Computed values

cubic Ni$_2$PbO$_4$ in No. 227; HSE06; ΔH$_f$ -1.18 eV atom⁻¹
tetragonal Li$_2$HfZn$_3$ in No. 123; LDA; density of states within about 0.4 eV of the Fermi energy 0.470 states/eV per atom
hexagonal Li$_3$Lu$_3$ZnAg$_2$ in No. 174; HSE06; density of states within about 0.4 eV of the Fermi energy 0.622 states/eV per atom; highest Gamma-point phonon wavenumber of the calculated cell 372.1 cm-1; mixing energy relative to LiLuZn and LiLuAg in the P-62m structure 1.043 meV/atom
hexagonal Ba$_3$B$_2$Sn$_3$O$_{12}$ in No. 189; TASK; average electron effective mass 0.50 m0
hexagonal AlLaSn in No. 194; r2SCAN; D$_{calc}$ 5.862 g/cc; average nearest-neighbor distance 2.911 Å; unit cell dimension a 4.571 Å; c-axis length 8.912 Å; average nearest-neighbor distance at the 3-coordinate Al site 2.639 Å
orthorhombic MoPt$_5$ in No. 65; PBEsol (remark: without LO-TO splitting); maximum zone-center phonon frequency (no LO-TO splitting) 202 cm-1
triclinic H$_4$MgCdO$_4$ in No. 1; r2SCAN (remark: doubtful); direction-averaged hole mass m$_h$ (harmonic mean) 1.263 m0
hexagonal La$_2$PtCuGe$_2$ in No. 187; HSE06 (remark: without LO-TO splitting); maximum zone-center phonon frequency (no LO-TO splitting) 222 cm-1
rhombohedral ZnHfN$_2$ in No. 166; r²SCANh; calculated minimum direct band gap 3.782 eV
MoO3 in Pnna; PBEsol; calculated energy band gap 1.60 eV [observed: MoO3 (Pnma): optical gap 3.05 eV (approximate)]
KIrS2 in P-3m1, on the lattice of KIrSe2; AM05; calculated minimum direct band gap 1.349 eV
trigonal CaMg$_2$Sb$_2$ in No. 164, +0.5% axial strain in the [11-20] direction; BLYP; V/N 30.1 Å3/atom [observed: unstrained CaMg2Sb2 (P-3m1): volume 28.51 Å³/atom (diffraction)]